r²SCAN+rVV10 gives GaB2N2As in Fmm2 a lattice constant a of 6.227 Å, a lattice parameter b of 9.441 Å, a c of 5.016 Å, a crystallographic density D_x of 4.376 g/cm^3 and a mean nearest-neighbor separation of 1.623 Å. In the lab, Mn3Si2Te6 (P-31c) at ambient pressure shows a = 7.032, c = 14.249 Å (300 K, powder XRD). DFT (PBEsol) gives Mn3Si2Te6 (manganese silicon telluride) in P-31c (at 6 GPa) (remark: not the ground state) a lattice constant a of 6.909 Å, a c of 11.32 Å, a crystallographic density D_x of 7.000 g/cm^3, a mean nearest-neighbor separation of 2.510 Å, a shortest Mn–neighbor distance in the first coordination shell of 2.647 Å and a longest center-to-vertex distance in the Mn coordination polyhedron of 2.716 Å. r2SCAN meta-GGA predicts that Cu2C2N2TeSe in P3m1 has a lattice constant a of 4.184 Å, a c of 22.77 Å, a crystallographic density D_x of 3.711 g/cm^3 and a mean nearest-neighbor separation of 1.540 Å. HSE06 hybrid DFT gives Al4B2N2As3P in P1 (at 10 GPa) a lattice constant a of 5.823 Å, a lattice parameter b of 5.900 Å, a c of 5.900 Å, a crystallographic density D_x of 4.144 g/cm^3, a mean nearest-neighbor separation of 1.831 Å and a shortest B–neighbor distance in the first coordination shell of 1.523 Å. r²SCAN+rVV10 predicts that Nb2WReS8 in Pmm2 (Pmm2-type order, 0% pairs of dissimilar atoms) has a lattice constant a of 3.286 Å, a lattice parameter b of 12.09 Å, a c of 5.617 Å, a crystallographic density D_x of 6.046 g/cm^3 and a mean nearest-neighbor separation of 2.426 Å. rev-vdW-DF2 gives MoReSe4 in P-6m2 a lattice constant a of 3.306 Å, a c of 12.85 Å, a crystallographic density D_x of 8.166 g/cm^3 and a mean nearest-neighbor separation of 2.537 Å. Measurements on AgBiSe2 (R-3m) find a = 4.165, c = 19.793 Å (diffraction). Measurements on AgBiSe2 (P-3m1) find a density of 7.95 g/cm³ (300 K, X-ray density). HSE06 hybrid DFT gives rhombohedral silver bismuth selenide in R-3m a lattice constant a of 4.163 Å, a c of 19.88 Å, a crystallographic density D_x of 7.927 g/cm^3, a mean nearest-neighbor separation of 2.907 Å, a shortest Ag–neighbor distance in the first coordination shell of 2.894 Å and a longest center-to-vertex distance in the Ag coordination polyhedron of 2.894 Å. r2SCAN meta-GGA gives Cs2IrCl2Br4 in I4/mmm a lattice constant a of 7.355 Å, a c of 10.98 Å, a crystallographic density D_x of 4.742 g/cm^3 and a mean nearest-neighbor separation of 2.712 Å. Measurements on S (C2/c) find a = 12.533, b = 10.275 Å (single crystal, 163 K, single-crystal X-ray diffraction, on the paper's own axes). Measurements on S (S10, C2/c) at ambient pressure find a density of 2.103 g/cm³ (163 K). HSE06+D3 gives S (sulphur) in C2/c (at 6 GPa) a lattice constant a of 4.989 Å, a lattice parameter b of 6.952 Å, a c of 4.833 Å, a crystallographic density D_x of 2.716 g/cm^3, a mean nearest-neighbor separation of 1.967 Å and a shortest S–neighbor distance in the first coordination shell of 1.967 Å. r2SCAN meta-GGA predicts that Li3SbS3 in R-3 has a lattice constant a of 7.110 Å, a c of 20.07 Å, a crystallographic density D_x of 2.708 g/cm^3, a mean nearest-neighbor separation of 2.465 Å, a shortest S–neighbor distance in the first coordination shell of 2.458 Å and a longest center-to-vertex distance in the S coordination polyhedron of 2.507 Å. r2SCAN meta-GGA gives AgCu2AsS4 in Pmn2_1 a lattice constant a of 7.722 Å, a lattice parameter b of 6.433 Å, a c of 6.262 Å, a crystallographic density D_x of 4.678 g/cm^3 and a mean nearest-neighbor separation of 2.274 Å. r2SCAN meta-GGA predicts that Cr2TaNbC4 in P2/m has a lattice constant a of 5.172 Å, a lattice parameter b of 3.116 Å, a c of 5.397 Å, a crystallographic density D_x of 8.674 g/cm^3 and a mean nearest-neighbor separation of 2.152 Å. r2SCAN meta-GGA predicts that Sr2YVO6 in P2_1/c (at 8 GPa) has a lattice constant a of 5.640 Å, a lattice parameter b of 5.630 Å, a c of 9.721 Å, a crystallographic density D_x of 5.407 g/cm^3, a mean nearest-neighbor separation of 2.024 Å and a mean V-site bond distance (CN = 6) of 1.868 Å. HSE06 hybrid DFT predicts that Rb4HfS4 in I-42m has a lattice constant a of 7.847 Å, a c of 13.44 Å, a crystallographic density D_x of 2.604 g/cm^3, a mean nearest-neighbor separation of 2.764 Å, a shortest Rb–neighbor distance in the first coordination shell of 3.212 Å and a longest center-to-vertex distance in the Rb coordination polyhedron of 3.238 Å. r2SCAN meta-GGA gives Au2Cu in Cmcm ((001)-plane biaxial strain: +2%) a lattice constant a of 3.723 Å, a crystallographic density D_x of 15.95 g/cm^3, a mean nearest-neighbor separation of 2.740 Å, a shortest Au–neighbor distance in the first coordination shell of 2.730 Å and a strain along the (001) plane normal of -2.675 %. DFT (PBEsol) gives HgInAs in C2/m (uniaxially strained by +2.4% along [001]) a lattice constant a of 5.848 Å, a lattice parameter b of 5.710 Å, a c of 9.088 Å, a crystallographic density D_x of 9.168 g/cm^3, a mean nearest-neighbor separation of 2.783 Å and a shortest As–neighbor distance in the first coordination shell of 2.585 Å. r2SCAN meta-GGA predicts that Be2Zn3S5 in R3m (at 5 GPa) has a lattice constant a of 3.598 Å, a c of 44.48 Å, a crystallographic density D_x of 3.742 g/cm^3, a mean nearest-neighbor separation of 2.170 Å, a shortest Zn–neighbor distance in the first coordination shell of 2.253 Å and a longest center-to-vertex distance in the Zn coordination polyhedron of 2.280 Å. HSE06+D3 gives C4H9NO4Se in Pc (at 1 GPa) a lattice constant a of 6.923 Å, a lattice parameter b of 4.832 Å, a c of 11.91 Å, a crystallographic density D_x of 2.006 g/cm^3, a mean nearest-neighbor separation of 1.151 Å and a shortest O–neighbor distance in the first coordination shell of 1.038 Å. Experiment gives Co2FeSi (Fm-3m) a = 5.64 Å (bulk). DFT (PBEsol) gives Co2FeSi in Fm-3m a lattice constant a of 5.545 Å, a crystallographic density D_x of 7.863 g/cm^3, a mean nearest-neighbor separation of 2.401 Å, a shortest Fe–neighbor distance in the first coordination shell of 2.401 Å and a longest center-to-vertex distance in the Fe coordination polyhedron of 2.401 Å. r2SCAN meta-GGA gives Sc6Zn6SnPb2 in C2/m (at 3 GPa) a lattice constant a of 7.859 Å, a lattice parameter b of 13.51 Å, a c of 5.382 Å, a crystallographic density D_x of 6.974 g/cm^3, a mean nearest-neighbor separation of 2.662 Å and a shortest Zn–neighbor distance in the first coordination shell of 2.448 Å. r2SCAN meta-GGA gives TiBi2FeO6 in R-3 ((0001)-plane biaxial strain: +1.5%) a lattice constant a of 5.820 Å, a c of 13.01 Å, a crystallographic density D_x of 8.062 g/cm^3, a mean nearest-neighbor separation of 2.079 Å, a shortest Fe–neighbor distance in the first coordination shell of 2.163 Å and a longest center-to-vertex distance in the Fe coordination polyhedron of 2.163 Å. r2SCAN meta-GGA predicts that BiNiO3 (bismuth nickelate) in R3c has a lattice constant a of 5.432 Å, a c of 13.23 Å, a crystallographic density D_x of 9.304 g/cm^3, a mean nearest-neighbor separation of 2.018 Å, a shortest Ni–neighbor distance in the first coordination shell of 1.937 Å and a longest center-to-vertex distance in the Ni coordination polyhedron of 1.959 Å. DFT (PBEsol) predicts that CrNi6Sn in P4/mmm has a lattice constant a of 3.590 Å, a c of 7.155 Å, a crystallographic density D_x of 9.416 g/cm^3 and a mean nearest-neighbor separation of 2.470 Å. r²SCAN+rVV10 gives Ta2NbWSe8 in Pmm2 a lattice constant a of 3.419 Å, a lattice parameter b of 13.01 Å, a c of 5.944 Å, a crystallographic density D_x of 7.978 g/cm^3, a mean nearest-neighbor separation of 2.569 Å and a shortest Ta–neighbor distance in the first coordination shell of 2.565 Å. r2SCAN meta-GGA predicts that Mo4SiC2P in P-6m2 has a lattice constant a of 3.155 Å, a c of 11.85 Å, a crystallographic density D_x of 7.591 g/cm^3 and a mean nearest-neighbor separation of 2.249 Å. HSE06+D3 gives C10H6Se2 in P-1 ((001)-plane biaxial strain: -1%) a lattice constant a of 5.687 Å, a lattice parameter b of 7.858 Å, a c of 10.05 Å, a crystallographic density D_x of 2.179 g/cm^3, a mean nearest-neighbor separation of 1.237 Å and a shortest C–neighbor distance in the first coordination shell of 1.079 Å. Measurements on ZrPdSb (Pnma) find a = 6.814, b = 4.289, c = 7.87 Å (diffraction, on the paper's own axes). DFT (PBEsol) predicts that ZrPdSb in Pnma has a lattice constant a of 6.764 Å, a lattice parameter b of 4.302 Å, a c of 7.918 Å, a crystallographic density D_x of 9.209 g/cm^3 and a mean nearest-neighbor separation of 2.721 Å. r2SCAN meta-GGA gives HfTi4N in C2/c ((010)-plane biaxial strain: +2.4%) a lattice constant a of 13.59 Å, a lattice parameter b of 5.113 Å, a c of 5.823 Å, a crystallographic density D_x of 6.535 g/cm^3, a mean nearest-neighbor separation of 2.225 Å and a shortest Hf–neighbor distance in the first coordination shell of 2.946 Å. In experiments on unstrained NiTi (phase not stated), the density is 6.5 g/cm³. In experiments on unstrained NiTi (P-3), a = 7.341, c = 5.27 Å (diffraction). r2SCAN meta-GGA gives R-phase NiTi in P-3 ((0001)-plane biaxial strain: -2%) a lattice constant a of 7.069 Å, a c of 5.479 Å, a crystallographic density D_x of 6.717 g/cm^3, a mean nearest-neighbor separation of 2.447 Å, a shortest Ni–neighbor distance in the first coordination shell of 2.391 Å and a longest center-to-vertex distance in the Ni coordination polyhedron of 3.088 Å. DFT (PBEsol) gives Ni7Zn3 in C2/m (without spin polarization) a lattice constant a of 12.71 Å, a lattice parameter b of 3.582 Å, a c of 4.966 Å, a crystallographic density D_x of 9.172 g/cm^3 and a mean nearest-neighbor separation of 2.454 Å. In experiments on Mn3B4 (Immm), a = 2.96, b = 3.032, c = 12.86 Å (diffraction, on the paper's own axes). In experiments on unstrained Mn3B4 (Ta3B4 type, Immm), the density is 5.9 g/cm³ (directly measured, not X-ray, direct density measurement). DFT (PBEsol) gives Mn3B4 in Immm ((100)-plane biaxial strain: -2.4%) a lattice constant a of 2.992 Å, a lattice parameter b of 2.868 Å, a c of 12.33 Å, a crystallographic density D_x of 6.530 g/cm^3, a mean nearest-neighbor separation of 1.884 Å and a shortest B–neighbor distance in the first coordination shell of 1.674 Å. Experimentally, unstrained MgBi2O6 (trirutile, P42/mnm) has a = 4.826, c = 9.719 Å (X-ray diffraction). r2SCAN meta-GGA gives MgBi2O6 in P4_2/mnm ((001)-plane biaxial strain: +1%) a lattice constant a of 4.895 Å, a c of 9.715 Å, a crystallographic density D_x of 7.681 g/cm^3, a mean nearest-neighbor separation of 2.092 Å, a shortest Bi–neighbor distance in the first coordination shell of 2.103 Å and a longest center-to-vertex distance in the Bi coordination polyhedron of 2.128 Å.